LaAl (Cmcm, #63) by BEEF-vdW => lattice parameter a 9.510 Å, b 7.762 Å, c 5.771 Å
CsCeCdSe3 (Cmcm, #63) by optB88-vdW => lattice parameter a 4.401 Å, b 15.804 Å, c 11.425 Å; vs expt.: a = 4.388, b = 15.758, c = 11.424 Å (153 K, diffraction, on the paper's own axes)
B2 YIr by LDA => lattice parameter a 3.358 Å; vs expt.: a = 3.4 Å
tetragonal potassium azide by HSEsol => lattice parameter a 6.051 Å, c 7.026 Å; vs expt.: a = 6.094, c = 7.056 Å (KHF2 type, tetragonal, X-ray diffraction)
cubic barium zirconate (Pm-3m, #221) by HSE06 => lattice parameter a 4.194 Å; vs expt.: a = 4.19 Å
cubic Laves phase PrPt2 by OFR2 => lattice parameter a 7.737 Å; vs expt.: a = 7.709 Å
B2 ScRh (Pm-3m) by revPBE+D3 => lattice parameter a 3.169 Å; vs expt.: a = 3.204 Å (CsCl type)
LaFe4Sb12 (Im-3) by optB88-vdW => lattice parameter a 9.207 Å; vs expt.: a = 9.139 Å
1T-titanium diselenide by optB88-vdW => lattice parameter a 3.551 Å, c 6.083 Å; vs expt.: a = 3.537, c = 6.007 Å (1T, powder)
divanadium carbide (Pbcn, #60) by PBE0 => lattice parameter a 4.440 Å, b 5.764 Å, c 4.931 Å; vs expt.: a = 4.57, b = 5.742, c = 5.026 Å (diffraction, on the paper's own axes)
MoSi2-type Hf2Cu (I4/mmm, #139) by revPBE+D3 => lattice parameter a 3.132 Å, c 11.037 Å; vs expt.: a = 3.164, c = 11.153 Å (C11b)
sodium hexatitanate (C2/m, #12) by HSE06 => lattice parameter a 15.117 Å, b 3.720 Å, c 9.167 Å, ∠(a, c) 99.12 degrees
tetragonal BiOBr (P4/nmm) by PBE => lattice parameter a 3.950 Å, c 9.454 Å; vs expt.: a = 3.916, c = 8.077 Å (diffraction)
cubic cesium tin chloride (Pm-3m, #221) by PBEsol => lattice parameter a 5.516 Å; vs expt.: a = 5.589 Å (powder XRD)
Ba8Sn4S15 (Pca21, #29) by r2SCAN => lattice parameter a 28.921 Å, b 8.612 Å, c 25.574 Å
Mg7Si4O14(OH)2 (C2, #5) by PBE => lattice parameter a 10.332 Å, b 11.735 Å, c 5.727 Å, ∠(a, c) 126.46 degrees